Compound	Symmetry	Case	Theory	Remark	Result	observed
SnHg₅S₃TeSe₂	Cm	-	PET-OMat-S (machine-learned potential)	-	lowest optical phonon at the zone centre (negative if imaginary) -93.17 cm⁻¹	-
Na₂Al₂As₃	P2₁/c	-2.4% (010) biaxial strain	DFT (r2SCAN)	-	volume 22 Å³/atom	unstrained Na2Al2As3 (P21/c): volume = 22.70 Å³/atom (diffraction)
SrFeCr₂O₈	P-3m1	+2% strain along the [11-20] axis, no transverse cell relaxation	DFT-LDA	-	density of states within about 0.4 eV of the Fermi level 0.270 states/eV per atom; spin polarisation near the Fermi level -98.43 %; largest spin moment on one atom 3.512 μB	-
RbCaClBr₂	Cmcm	-	DFT (PBEsol)	doubtful	electron effective mass 0.75 m_e	-
SnTiS2Se2	P-1	-	r2SCAN+D3(BJ)	-	density 4.647 g/cm³; mean distance to the nearest neighbour 2.534 Å; lattice constant a 3.603 Å; lattice constant b 6.402 Å; lattice constant c 7.033 Å; mean distance from the Ti site to its 6 nearest neighbours 2.508 Å	-
InSb	P6₃/mmc	-	DFT (r2SCAN)	-	bulk modulus 53 GPa	InSb (zincblende, F-43m): bulk modulus = 47 GPa
ordered Al₀.₅Ga₀.₅Se	Cm	-	HSE06+D3	-	calculated band gap 2.1 eV	-
TiPt2Al	P4/mmm	-1% biaxial strain in the (001) plane	DFT (r2SCAN)	without LO-TO splitting	highest zone-center phonon 351 cm-1	-
Mg₄MnSe₄Te	I-4	-	r2SCAN+rVV10	-	magnetic moment 0.5 μB/atom	-
Mo₄IrRhCu₂	P4/mmm	-	DFT-LDA	-	density of states within about 0.2 eV of the Fermi level 1.120 states/eV per atom	-
Ge2Bi2S2Te3	R3m	+0.8% biaxial strain in the (0001) plane	rev-vdW-DF2	-	volume 29 Å³/atom	-
Co₇Au	Fm-3m	-	BEEF-vdW	doubtful: the cell is unstable against strain in DFT	bulk modulus 175 GPa	-
InBi2S4	Pbam	-	DFT (PBEsol)	-	volume 24 Å³/atom	-
Cs2Rb2Mg4Sb3As	I4mm	on the lattice of Cs2K2Mg4Sb3As	DFT (PBEsol)	-	bulk modulus 23 GPa	-
C₈H₉NOS	P-1	P = 4.5 GPa	SCAN+rVV10	-	hole mass (harmonic mean over directions) 1.832 m_e	-
AuGa	P21/m	on the lattice of AuAl	DFT (PBEsol)	-	density of states within about 0.2 eV of the Fermi level 0.239 states/eV per atom; shear modulus (Hill average) 39.42 GPa; Young's modulus (Hill average) 107.0 GPa; Poisson's ratio (Hill average) 0.356; longitudinal speed of sound in a polycrystal 3.666 km/s; transverse speed of sound in a polycrystal 1.732 km/s	-